Benchmark for Cs2HgSb4S8 (P-1)

Volume: calculated: r2SCAN+rVV10 30.5 Å³/atom | experiment: 30.05 Å³/atom (296 K, diffraction)